First-principles data

| formula | space group | system | functional | remark | result | experiment |
|---|---|---|---|---|---|---|
| Hf1 O9 Sr3 Ti2 | P4/mmm | - | PBE | - | average volume per atom 13.0 Å³/atom | - |
| O7 P2 Si1 | P6_3/m | starting from the P63 structure | PBE+D3(BJ) | - | total-energy difference E − E_P63/m 0.00 meV/atom | - |
| Ag1 P2 | P2_1/c | -1% isotropic strain within the (001) plane | PBEsol | - | maximum first-shell bond length around silver 2.774 angstrom; relative change in the (001) interplanar spacing 1.181 % | - |
| SrLuAl4Ge4 | P2/m | - | SevenNet-0 (machine-learned potential) | - | average volume per atom 22.0 Å³/atom | - |
| Ruddlesden-Popper Ba3Zr2S7 | I4/mmm | - | PBEsol | - | effective mass of electrons 0.23 m0 | - |
| SnGeSi2O8 | C2 | -1.5% biaxial strain in the (001) plane | PET-MAD-S 1.6 (machine-learned potential) | - | energy difference ΔE with respect to the unstrained lattice 0.870 meV/atom; direction-averaged in-plane stress σip (positive for tension) -0.597 GPa | - |
| Sb1 Se1 Th1 | P4/nmm | - | AM05 | - | heat of formation -1.29 eV/atom | - |
| 2H-WS2 | P6_3/mmc | -1.5% axial strain in the [11-20] direction | SevenNet-l3i5+D3(BJ) (machine-learned potential) | without LO-TO splitting | top zone-centre optical mode 441 cm⁻¹ | unstrained WS2 (P63/mmc): highest zone-centre phonon 438.3 cm⁻¹ (powder, 300 K, infrared reflectance) |
| MnTe | Cmcm | -3% uniaxial strain along [010] | PBE | - | N(E) within ~0.4 eV of EF 0.676 states/eV per atom; largest on-site spin moment 3.590 μB | unstrained MnTe (P63/mmc): ordered moment 4.35 μB (single crystal, for Mn, single-crystal neutron diffraction at 90 K) |
| SiSn | F-43m | - | vdW-DF-cx | - | total-energy difference E − E_R-3m -72.78 meV/atom | - |
| O4 Si1 Ti1 | Cmmm | - | mBJ | - | hole effective mass (harmonic mean over directions) 2.024 m0 | - |
| Pb4SSe2Te | R3m | +0.5% biaxial strain in the (0001) plane | GFN1-xTB (tight binding) | - | energy difference ΔE with respect to the unstrained lattice 0.313 meV/atom; direction-averaged in-plane stress σip (positive for tension) 0.373 GPa | - |